Simulation summary

With PET-OMAD-S (machine-learned potential), we obtain for hcp lithium (space group P63/mmc) a lowest optical phonon frequency at Γ (imaginary shown as negative) of 126.2 cm⁻¹.
Calculations on Rb2Cd2F4BrCl (space group I4mm) with PBEsol yield a direction-averaged optical dielectric constant of 2.617, a mean long-wavelength refractive index of 1.618 and a signed birefringence (nε − nω) of 0.060.
Calculations on cubic mercury telluride (space group F-43m) (-4.5% biaxial strain in the (001) plane) with Stillinger-Weber (force field) yield a V/N of 32.5 A^3/atom. Experimentally, unstrained HgTe (F-43m) has a volume of 33.50 Å³/atom (diffraction).
Calculations on tetragonal MgZn4Se5 (space group I-4) with PET-OMAD-S (machine-learned potential) yield a GH of 24.43 GPa, an E_VRH of 64.27 GPa, an elastic tensor component C11 of 84.46 GPa, an elastic tensor component C12 of 41.25 GPa, an elastic tensor component C13 of 48.09 GPa and an elastic tensor component C33 of 78.65 GPa.
Calculations on monoclinic Al2Se2ClBr (space group Cm) with rVV10 yield a lowest optical phonon frequency at Γ (imaginary shown as negative) of 42.94 cm⁻¹.
Calculations on SrMg2Se3 (space group Immm) (on the lattice of CaMg2Se3) with r2SCAN (remark: without LO-TO splitting) yield a highest-frequency Γ mode without LO–TO splitting of 264 cm⁻¹.
Calculations on orthorhombic palladium tetrafluoride (space group Fdd2) (+1.6% biaxial strain in the (001) plane) with PBEsol (remark: without LO-TO splitting) yield a highest-frequency Γ mode without LO–TO splitting of 658 cm⁻¹.
Calculations on HgCd4SeTe4 (space group R3m) (+1.5% biaxial strain in the (0001) plane, other dimensions held) with PBEsol yield a calculated energy band gap of 0.00 eV.
With r2SCAN, we obtain for orthorhombic AgGeNO (space group Pmmn) an enthalpy of formation of -0.28 eV/atom.
With PET-MAD-S 1.6 (machine-learned potential), we obtain for orthorhombic NbMo5PtAl (space group Pmm2) a V/N of 15.6 A^3/atom.
With PBEsol, we obtain for orthorhombic Sr2Ga2Al (space group Immm) an electron-phonon resistivity at 300 K of 58.0 μΩ cm.
With PET-OMAD-S+D3(BJ) (machine-learned potential), we obtain for rhombohedral copper(III) fluoride (space group R-3c) (+2.4% biaxial strain in the (10-10) plane) a lowest optical phonon frequency at Γ (imaginary shown as negative) of 104.2 cm⁻¹.